Ge$_2$SSe, nanosheet, uniaxially strained by +4% along a shortest lattice vector / HSE06 / E$_{vac}$ − E$_{VBM}$: 4.75 eV
Cd$_2$Mg$_3$S$_3$Se$_2$ (R3m) / MACE-MPA-0 (machine-learned potential) / single-crystal elastic constant C44: 13.86 GPa
barium acetylide (I4/mmm), in the SrC$_2$ lattice / PBE / nearest-neighbor distance averaged over all atoms: 1.762 Å / average nearest-neighbor distance at the 10-coordinate Ba site: 2.944 Å
Pb$_2$SnTiO$_6$ (I4mm) / PBEsol / volume: 12.9 A^3/atom
Pr$_3$InN (Pm$\bar{3}$m) / PET-OMat-S (machine-learned potential) / volume: 26.3 A^3/atom; vs measured: volume 25.14 Å³/atom (diffraction)
Ta$_2$NbN$_3$ (P$\bar{6}$), (10$\bar{1}$0) plane strained biaxially by -1% / revTPSS (remark: doubtful: the average over energy may be far from the value at the Fermi level itself, and can even change the other way) / density of states N(E) averaged over approximately E$_F$ ± 0.2 eV: 0.100 states/eV per atom
HfSi$_4$C$_3$Ge$_2$ (I$\bar{4}$m2), uniaxial [001] strain of -3% / LDA / computed band gap: 0.00 eV
Mg$_4$SnSiO$_8$ (F$\bar{4}$3m) / optB88-vdW (remark: without LO-TO splitting) / highest Γ-point phonon frequency: 755 cm^-1
AuAg$_9$InSn (P4mm), uniaxial [001] strain of +1% / PBE / density of states N(E) averaged over approximately E$_F$ ± 0.4 eV: 0.297 states/eV per atom / total energy per atom referenced to zero strain: 0.447 meV atom⁻¹ / axial stress under uniaxial loading (tensile positive): 0.398 GPa
Ba$_2$SrHf$_3$O$_9$ (P$\bar{3}$m1) / SevenNet-l3i5 (machine-learned potential) (remark: without LO-TO splitting) / highest Γ-point phonon frequency: 790 cm^-1
Mo6SbS8 (R-3), +3% biaxial strain in the (0001) plane / r2SCAN / computed band gap: 0.00 eV
MoVS4, sheet, +1% uniaxial strain in its plane, at right angles to a shortest lattice vector / optB86b-vdW / density of states N(E) averaged over approximately E$_F$ ± 0.2 eV: 0.536 states/eV per atom / total energy per atom referenced to zero strain: 0.912 meV atom⁻¹ / uniaxial stress as force per unit width (positive for tension): 1.079 N/m
Hf$_2$Pt$_3$Se$_{10}$ (P$\bar{3}$m1) / LDA / density of states N(E) averaged over approximately E$_F$ ± 0.4 eV: 0.197 states/eV per atom
Nb$_5$CN$_4$ (R$\bar{3}$m) / PBEsol / density of states N(E) averaged over approximately E$_F$ ± 0.2 eV: 0.430 states/eV per atom
CrTaC$_2$ (R$\bar{3}$m), spins antiparallel between neighbouring (0001) planes / PBEsol / density of states N(E) averaged over approximately E$_F$ ± 0.4 eV: 0.563 states/eV per atom / maximum site-projected spin moment: 1.520 μB / total energy with respect to the ferromagnetically initialized calculation: -2.17 meV per Cr atom
rock-salt LiCl (Fm-3m), +2% biaxial strain in the (001) plane / r2SCAN / minimum optical phonon frequency ω$_{min}$ at the Γ point (imaginary modes negative): 144.8 cm^-1 / mean electronic dielectric constant ε$_∞$: 2.794 / n$_∞$ (orientational average): 1.672 / birefringence (n$_e$ − n$_o$): -0.005; vs measured: unstrained LiCl (Fm-3m): electronic permittivity 2.747, refractive index 1.662 (at 589.3 nm, immersion method)
cubic vanadium monocarbide / rSCAN / heat of formation: -0.59 eV atom⁻¹; vs measured: formation enthalpy -105.1 kJ/mol (B1, 298 K)
CdZn$_3$Se$_4$ (P3m1) / PBE / single-crystal elastic constant C33: 102.2 GPa / single-crystal elastic constant C44: 18.97 GPa
B2 YZn (Pm-3m) / r2SCAN / volume: 22.6 A^3/atom; vs measured: volume 22.56 Å³/atom (diffraction)
Si5GeN8 (Pm) / MACE-MPA-0 (machine-learned potential) / volume: 10.9 A^3/atom
AlInMnNi (P4/mmm), (001) plane strained biaxially by +2% / PBE / lattice strain Δd/d$_0$ of the (001) planes: -2.399 %
Cu2GaScO4 (P-3m1), +1.8% shear strain between [11-20] and [0001] / PBEsol / nearest-neighbor distance averaged over all atoms: 1.884 Å / minimum first-shell distance around O: 1.820 Å / distance from oxygen to the furthest atom in its first coordination sphere: 2.034 Å
AlIn$_2$GaO$_6$ (R3), in the ScIn$_2$GaO$_6$ lattice / PBE / nearest-neighbor distance averaged over all atoms: 2.005 Å / average nearest-neighbor distance at the 6-coordinate Al site: 2.031 Å
GaAl$_2$Sb$_3$ (P$\bar{3}$m1) / LDA / density of states N(E) averaged over approximately E$_F$ ± 0.4 eV: 0.556 states/eV per atom